Calculated properties

- Ca₄H₅Si₃B₅O₂₀ [P1]: HSE06 theoretical energy gap 7.45 eV
- Ba-Ga-Sn compound Ba₂GaSn₄ [P2₁/m]: HSE06 theoretical energy gap 0.00 eV
- Sr₂Ru₂Si₂C [C2/m]: HSE06 theoretical energy gap 0.00 eV
- Cs₃Sn₂GeBr₉ [P3̄m1]: HSE06 theoretical energy gap 0.75 eV
- potassium beryllium vanadium selenide (KBeVSe₃) [Cmcm]: HSE06 theoretical energy gap 1.17 eV
- barium silver tantalum oxide (Ba₄AgTa₃O₁₂) [Im3̄m]: HSE06 theoretical energy gap 2.32 eV
- francium gold oxide (FrAuO₂) [Cmcm]: HSE06 theoretical energy gap 3.29 eV
- InCrSbF₆ [P1]: HSE06 theoretical energy gap 3.34 eV
- VIrSi [Pnma]: HSE06 theoretical energy gap 0.00 eV
- CaMg6Zn6 [P6/mmm]: r2SCAN theoretical energy gap 0.00 eV
- Zn₅MnO₄(BO₃)₂ [Pmc2₁]: HSE06 theoretical energy gap 0.19 eV
- potassium zinc beryllium fluoride (K₂Zn₂Be₃F₁₂) [P2₁3]: HSE06 theoretical energy gap 8.24 eV
- Hf-Zn-Ga compound Hf₂ZnGa [Amm2]: r2SCAN theoretical energy gap 0.00 eV
- silver tetracyanoaurate(III) (AgAu(CN)₄) [P2/c]: HSE06 theoretical energy gap 4.07 eV
- K3Ag2PdCl9 [P-3m1]: HSE06 theoretical energy gap 0.00 eV
- CsCl-type GdRh: r2SCAN theoretical energy gap 0.00 eV
- CaIr12B6 [R-3m]: r2SCAN theoretical energy gap 0.00 eV
- Mg-Ru-Zn compound Mg₃RuZn₈ [P3m1]: r2SCAN theoretical energy gap 0.00 eV
- lanthanum fluoroselenide (LaSeF) [P6̄m2]: r2SCAN theoretical energy gap 1.73 eV; vs measured: LaSeF (P4/nmm): band gap 2.2 eV
- double perovskite Sr₂CeIrO₆: HSE06 theoretical energy gap 1.27 eV; vs measured: band gap 0.3 eV (activation fit to high-temperature resistivity)
- In₄GeS₃ [Pmmn]: HSE06 theoretical energy gap 0.00 eV
- cesium thallium rhenium oxide (CsTlRe₂O₈) [P3̄m1]: r2SCAN+rVV10 theoretical energy gap 4.03 eV
- ZnAl2Se3S [P1]: HSE06 theoretical energy gap 3.44 eV
- Ni-Cu-Zn compound Ni₂CuZn₃ [P4/mmm]: r2SCAN theoretical energy gap 0.00 eV